TaSe$_{2}$ (P6$_{3}$/mmc), sheet, layer count 2 | DFT (r2SCAN) | work function Φ 5.54 eV; vs experiment: TaSe2 (P63/mmc): work function 5.5 eV (film, 4 layers, in-situ ultraviolet photoemission)
CrFeB$_{4}$ (P$\bar{6}$m2) | RPBE | DOS near E$_{F}$ (about ±0.4 eV) 0.465 states/eV per atom
(100)-oriented In$_{2}$Te$_{5}$ surface (I4/m), 12.0-Å-thick slab | hybrid DFT (HSE06) | computed band-gap energy 1.68 eV
(010)-oriented Sb$_{2}$Te$_{3}$ surface (Immm), 12.5-Å-thick slab | DFT (LDA) | work function Φ 4.36 eV; vs experiment: Sb2Te3 (R-3m): work function 4.45 eV (bulk material value)
(100)-oriented NbNiAl$_{2}$ surface (I$\bar{4}$m2), 5.7-Å-thick slab | DFT (r2SCAN) | DOS near E$_{F}$ (about ±0.2 eV) 0.638 states/eV per atom
(100)-oriented Cd$_{2}$HgTe$_{3}$ surface (I$\bar{4}$m2), 9.4-Å-thick slab | r2SCAN+D4 | CBM depth below vacuum 4.10 eV
InGa$_{3}$P$_{4}$ (R3m) | PBE0@PBE | computed widest gap in the density of states around E$_{F}$ 2.588 eV | computed HOMO-LUMO gap 2.588 eV
Si2CGe (R3m), (11-20) surface, 5.1 Å film | DFT (PBEsol) | DOS near E$_{F}$ (about ±0.2 eV) 0.301 states/eV per atom